First-principles data

AuBa<sub>2</sub>N in No. 63 by r2SCAN -> ΔE<sub>f</sub> -0.71 eV per atom
Co<sub>4</sub>Hf<sub>5</sub>Ge in No. 123 by HSE06 (remark: doubtful: it includes the strain energy of another functional's geometry) -> ΔE<sub>f</sub> -0.42 eV per atom
rutile titanium dioxide in No. 136 by LAK (remark: doubtful: it includes the strain energy of another functional's geometry) -> ΔE<sub>f</sub> -3.40 eV per atom [observed: formation enthalpy = -944 kJ/mol (rutile, 298 K)]
WCo3 in Pm-3n, spins ferromagnetic by RPA@PBEsol (remark: doubtful: it includes the strain energy of another functional's geometry) -> ΔE<sub>f</sub> 0.20 eV per atom
Al<sub>2</sub>Ag<sub>5</sub>Y in No. 139 by r2SCAN -> ΔE<sub>f</sub> -0.10 eV per atom
FeLuSi in No. 129 by HSE06 (remark: doubtful: a missing or small moment may come from starting with too little spin, or none) -> ΔE<sub>f</sub> -0.28 eV per atom
Cu<sub>2</sub>SiSe<sub>3</sub> in No. 8, Cm order with 50% unlike pairs by PBEsol (remark: doubtful: it relaxed to a cell whose proportions differ from the given one's by over 8%) -> ΔE<sub>f</sub> -0.19 eV per atom
CoCdCsH<sub>6</sub> in No. 149 by PET-OMat-S (machine-learned potential) -> ΔE<sub>f</sub> -0.10 eV per atom
Nb<sub>3</sub>Te<sub>2</sub> in No. 139 by vdW-DF2 (remark: doubtful: it includes the strain energy of another functional's geometry) -> ΔE<sub>f</sub> -0.13 eV per atom
AgYSe<sub>2</sub> in No. 166 by PBEsol -> ΔE<sub>f</sub> -1.17 eV per atom
BiInK<sub>2</sub>I<sub>6</sub> in No. 146 by LDA -> ΔE<sub>f</sub> -1.14 eV per atom
indium antimonide-I by TPSS -> ΔE<sub>f</sub> -0.07 eV per atom [observed: formation enthalpy = -30.5 kJ/mol, or -0.158 eV/atom]